rhombohedral LiTi(CN2)2 (R-3m) by DFT (r2SCAN) → V/N 10.6 Å³ per atom
monoclinic Ca6La4Y2O15 (C2/m) by DFT (r2SCAN) → V/N 15.3 Å³ per atom
CuSnOF7 (P-1) by r2SCAN+rVV10 → V/N 12.2 Å³ per atom
hexagonal Mg4HgO5 (P63/mmc) by r2SCAN+rVV10 → V/N 10.7 Å³ per atom
arsenolite (tetraarsenic hexoxide) by HSE06+D3 → V/N 16.2 Å³ per atom [expt.: volume = 16.98 Å³/atom (diffraction)]
Hg2Cd3SeS4 (I-4m2) by r2SCAN+rVV10 → V/N 25.9 Å³ per atom
cubic Cu3Ge (copper germanide) (Fm-3m) by DFT (r2SCAN) → V/N 12.4 Å³ per atom
tetragonal TcAg2Zn (P4/nmm), spin polarization neglected by DFT (r2SCAN) → V/N 15.7 Å³ per atom